Calculations on W3Ge2Si4 in Fmm2 (+2.4% [010] uniaxial strain) with DFT (PBEsol) yield an elastic strain energy of 10.63 meV per atom and a uniaxial stress (+ tensile, − compressive) of 9.947 GPa.

Calculations on ε-FeSi in P2_13 with WC yield a V/N of 10.7 Å³/atom.

With optB88-vdW, we obtain for ZrSSe in P3m1 a bulk modulus B_0 of 37 GPa.

With DFT (PBE), we obtain for Ca3SSe2 in P-6m2 a calculated VBM–CBM gap of 1.96 eV.

Calculations on PbSi2CGe2 in Imm2 with MACE-MPA-0 (machine-learned potential) (remark: without LO-TO splitting) yield a highest phonon wavenumber at q = 0 (without LO–TO splitting) of 675 cm^-1.

Calculations on Nb5V2C3N4 in Imm2 (+2.4% biaxial strain in the (001) plane, other dimensions held) with PET-OMAD-S (machine-learned potential) yield an elastic strain energy of 23.30 meV per atom and a half-trace of the in-plane stress tensor (compression negative) of 14.34 GPa.

With MACE-MPA-0 (machine-learned potential), we obtain for InGaAsSb in Pmm2 a V/N of 29.8 Å³/atom.

Calculations on B3 AlAs with DFT (PBE) yield a static relative permittivity of 11.6. As measured, AlAs (F-43m) has a static permittivity of 10.1 (zincblende, 300 K).

With DFT (PBEsol), we obtain for Ga3AlAs4 in Cm (+4.5% [001] uniaxial strain) a directionally averaged hole effective mass (harmonic mean) of 0.455 m_0 and a uniaxial stress (+ tensile, − compressive) of 4.056 GPa.

With revPBE, we obtain for Y2Sc2InN5 in Cm (remark: doubtful: it includes the strain energy of another functional's geometry) a formation enthalpy of -1.43 eV per atom.

With r2SCAN meta-GGA, we obtain for MgZn3O4 in P3m1 (under biaxial strain of +1% in the (0001) plane) a calculated VBM–CBM gap of 1.60 eV. As measured, Mg0.25Zn0.75O (alloy, wurtzite, P63mc) has a band gap of 3.8 eV (film, 300 K, optical absorption).

With PBE+D3, we obtain for NaAgCuF4 in Pc (under +6.75% shear between [010] and [001]) a magnetic moment per atom of 0.14 μB per atom.

Calculations on MgZn3S4 in P3m1 with DFT (PBEsol) yield a V/N of 20.0 Å³/atom.

With HSE06@PBE, we obtain for cubic perovskite CsMgF3 (under biaxial strain of +2.4% in the (001) plane) a calculated VBM–CBM gap of 8.90 eV.

With SevenNet-0 (machine-learned potential), we obtain for Cd3ZnSe4 in Cm (under biaxial strain of -2% in the (010) plane) an elastic strain energy of 4.405 meV per atom and a half-trace of the in-plane stress tensor (compression negative) of -1.210 GPa.

Calculations on A15 Mo3Ga in Pm-3n with MACE-MPA-0 (machine-learned potential) yield a V/N of 15.4 Å³/atom. Measurements on it find a volume of 15.06 Å³/atom (30 K, diffraction).

With DFT (PBE), we obtain for Be2Mn in P6_3/mmc a V/N of 8.3 Å³/atom.

Calculations on La3TaO7 in Cmmm with DFT (PBE) yield a V/N of 15.6 Å³/atom.

Calculations on Hf3Nb2Cr3N8 in Pm with DFT (PBEsol) yield a V/N of 10.1 Å³/atom.

With rSCAN, we obtain for NiAg2 in Immm (remark: doubtful: it includes the strain energy of another functional's geometry) a formation enthalpy of 0.25 eV per atom.

Calculations on SiGe in P2_1/m (under biaxial strain of -1.2% in the (001) plane) with DFT (PBEsol) yield an elastic strain energy of 3.644 meV per atom and a half-trace of the in-plane stress tensor (compression negative) of -2.260 GPa.

Calculations on Ta2VNb3C6 in C2/m (+0.75% biaxial strain in the (100) plane) with PET-OMAD-S (machine-learned potential) yield a V/N of 10.8 Å³/atom.

With DFT (PBEsol), we obtain for a sheet of LaLuGeI2 (remark: doubtful) an electron affinity χ of 4.33 eV.

Calculations on W3TiS7Se in P3m1 with DFT (PBEsol) yield a calculated VBM–CBM gap of 0.00 eV.

Calculations on Ca2MgOsO6 in Fm-3m with DFT (PBE) yield a magnetic moment per atom of 0.19 μB per atom.

With r2SCAN meta-GGA, we obtain for Al3InN4 in Amm2 (Imm2 order) a formation enthalpy of -1.19 eV per atom.

With EAM (force field), we obtain for NiAl2 in P-3m1 (-0.8% [0001] uniaxial strain) a min. optical phonon freq. at Γ (imag. as negative) of 158.7 cm^-1.

Calculations on Rb2Cr2O7 in C2/c (+1.5% [010] uniaxial strain) with PET-OMat-S (machine-learned potential) yield a V/N of 19.7 Å³/atom. In the lab, unstrained Rb2Cr2O7 (C2/c) shows a volume of 17.69 Å³/atom (diffraction).

With PET-OMat-S+D3(BJ) (machine-learned potential), we obtain for CdHgCu4Si2Se8 in Pm a V/N of 22.2 Å³/atom.

Calculations on Ta3VO10 in Pm ((001) plane strained biaxially by +2%, remaining dimensions unchanged) with DFT (PBE) yield a calculated VBM–CBM gap of 1.37 eV.

With DFT (PBE), we obtain for CsCl-type CoFe an elastic Debye temperature θ_D of 490.9 K.

With r2SCAN meta-GGA, we obtain for HfPt3Si4 in Pm (+0.8% uniaxial strain along [100]) an electronic DOS in a window of about ±0.2 eV centered on the Fermi energy of 0.444 states/eV per atom, an elastic strain energy of 0.479 meV per atom and a uniaxial stress (+ tensile, − compressive) of 1.139 GPa.